Computed values

| Compound | Symmetry | Case | Method | Remark | Result | measured |
|---|---|---|---|---|---|---|
| InAl4Sb5 | #1 | neutral missing Al atom (site 4 of 4), supercell of 30 atoms | PBEsol | - | theoretical occupied-unoccupied gap 0.000 eV | - |
| LiMgAs | F-43m | (110) surface, 6.6 Å film | r2SCAN | - | IP 4.72 eV | - |
| orthorhombic GeS | #62 | sheet, 1 monolayer | LDA | - | IP 5.38 eV | GeS (orthorhombic (GeS-type, Pnma)): ionisation energy 5.7 eV (photoemission) |
| Bi3SbTe6 | - | neutral Te vacancy (site 1 of 6) in a sheet, 20-atom cell | r2SCAN | - | conduction band minimum below the vacuum level 4.41 eV | - |
| CoNiCu(110) surface | #107 | thickness t = 8.7 Å | PBE | - | density of electronic states g(E) within roughly 0.2 eV on either side of the Fermi level 0.977 states/eV per atom; spin polarization near the Fermi level -66.64 %; maximum atom-resolved spin moment 1.907 μB | - |
| GaAlO3 | #8 | - | PBE+D3(BJ) | doubtful: it includes the strain energy of another functional's geometry | formation enthalpy -2.41 eV/atom | - |
| Al3BP4 | Cm | (010) surface, 5.6 Å film | PBE0@PBE | - | theoretical bandgap energy 2.14 eV | - |
| InTe | #194 | sheet, 2-layer-thick film | PBE+D3(BJ) | - | IP 5.05 eV | - |